Calculated properties

monoclinic RbSn2F5 (P2_1/m) by r2SCAN+rVV10 → formation energy -2.59 eV/atom
tetragonal ThIrSi3 (I4mm), point defect H_i by r2SCAN meta-GGA → binding energy of one added H atom -0.62 eV, volume that one added H atom takes up 3.6 Å³, change of the cell's net moment with one H atom added 0.00 μB
Tl2Zn3S4 (P-4m2) by r2SCAN+rVV10 → volume 22.1 Å³/atom
K2Cu9S6 (Amm2), element: Cu, temperature: 600, vacancies: 0 by PET-MAD corrected by r2SCAN, by classical dynamics → activation energy of Cu's diffusion in the perfect crystal, in dynamics under a potential corrected by DFT 0.18 eV
rock salt PbTe (Fm-3m) by r2SCAN+rVV10 → density 8.13 g/cm³, energy above competing phases -282 meV/atom, cohesive energy 3.29 eV/atom [experimental value: density = 8.16 g/cm³ (given as specific gravity), cohesive energy = 465 kJ/mol, or 2.41 eV per atom (heats of formation)]
(105)-oriented tetragonal ThNi2Ge2 surface (I4/mmm), NM calculation by r2SCAN+rVV10 → surface energy 1.64 J/m2
trigonal BaLaAl4 (P-3m1) by r2SCAN meta-GGA → density 4.40 g/cm³, energy above competing phases 68 meV/atom, cohesive energy 3.74 eV/atom, states at Fermi level 0.58 per eV per atom
hexagonal PtAl3 (P6_3/mmc) by r2SCAN meta-GGA → magnetic moment 0.00 μB/atom
orthorhombic Pb2Sb2O7 (Ima2) by r2SCAN meta-GGA → magnetic moment 0.00 μB/atom
orthorhombic La3Ni2Cu2Zn4 (Immm) by DFT (PBEsol) → density 7.65 g/cm³, states at Fermi level 0.67 per eV per atom
orthorhombic NaCdPO4 (Fdd2) by r2SCAN+rVV10 → volume 18.1 Å³/atom [experimental value: NaCdPO4 (Pna21): volume = 12.71 Å³/atom (diffraction)]
orthorhombic CaCN2 (Pnma) by an estimate of Eu²⁺'s light (r2SCAN+U ΔSCF and a learned potential's force constants) → estimated Stokes shift of Eu²⁺ 0.23 eV, estimated width of Eu²⁺'s emission band at 300 K 208 meV
orthorhombic ZrSn2O6 (Pnnm) by r2SCAN meta-GGA → volume 12.4 Å³/atom
tetragonal Eu3O4Cl (I-4m2) by r2SCAN meta-GGA → formation energy -2.98 eV/atom
TiVTc2 (Fm-3m) by r2SCAN+rVV10 → formation energy -0.50 eV/atom
orthorhombic LaYSe3 (Pnma) by the study of doping limits (r2SCAN, against HSE06's band edges) → p-type doping limit above the valence-band top -0.30 eV, n-type doping limit below the conduction-band bottom -0.21 eV, higher doping limit -0.21 eV
SrNi2B2 (I4/mmm), (001) surface, another cut, no spin by r2SCAN meta-GGA → surface energy 1.43 J/m2
SnSe, doped with 10^19.75 cm⁻³ Na, grown at 500 °C with anion share 1 by VASP (PBEsol) (remark: in holes, at the solubility limit) → log10 of the doping limit per cm³ 20.64
zinc-doped AlSb with a dopant concentration of 10^17.5 cm⁻³, annealed at 400 °C after growth at 400 °C, an anion share of 0.27 and a hydrogen partial pressure of 10^−1 bar by VASP (PBEsol with hybrid band edges) → log10 of the holes per cm³ 17.43, log10 of the compensating charge per cm³ 12.2, supersaturation -0.241 eV
Si: silicon with 2 C and 1 Ni added, and 1 Si removed, structure 03fc64 by our DFT code (PBEsol) → energy from the start 0.72 eV
Sr2AlVO6 (Fm-3m) by evGW0 → calculated band gap 3.19 eV
MoS2: monolayer MoS2 with 1 C and 1 H added, and 3 S removed, structure 32b55a by our DFT code (PBEsol) → energy from the start -0.42 eV
Cd knocked out of InP at −1% strain by VASP (LDA) → displacement threshold 7.64 eV, barrier against return 0.469 eV, pair's relaxation volume -13.5 Å³
CeGd2O4Cl (I-4m2) by r2SCAN meta-GGA → volume 18.9 Å³/atom
GaP with Mg impurities at 10^18.3 cm⁻³, grown at 700 °C under conditions corresponding to 0.94 on a scale from anion-poor (0) to anion-rich (1) by VASP (PBEsol) → log10 of the holes per cm³ 18.20, acceptor level 0.0392 eV, supersaturation 0.230 eV
monoclinic ZnIr2Se4 (C2/m) by HSE06 hybrid DFT → calculated band gap 0.56 eV
orthorhombic Sr2ScSn2 (Cmcm) by r2SCAN meta-GGA → volume 32.9 Å³/atom
tetragonal AlTaO4 (I4_1md) by HSE06 hybrid DFT → calculated band gap 4.31 eV
VFeP2 (P63/mmc) by r2SCAN meta-GGA (remark: the magnetic order is undecided) → largest atomic moment 1.95 μB, magnetisation 0.00 T, size of the spin polarisation at Fermi level 0.0 %, lead of parallel spins over the best other order -2 meV per magnetic atom
silicon-doped AlGaN alloy (90% Al, doping level 10^17.6 cm^-3, growth conditions T = 1300 °C and Δμ(N) = −0.18 eV) by our DFT code (r2SCAN, Freysoldt) → log10 of the free electrons per cm³ 17.13, supersaturation of the donor -0.0965 eV
trigonal KScMo2O8 (P-3m1) by r2SCAN meta-GGA → magnetic moment 0.00 μB/atom
(001)-oriented tetragonal Na2SrCaAs2 surface (P4/nmm) by HSE06, with the vacuum from r2SCAN+rVV10 → ionisation energy by HSE06 2.41 eV, electron affinity by HSE06 0.97 eV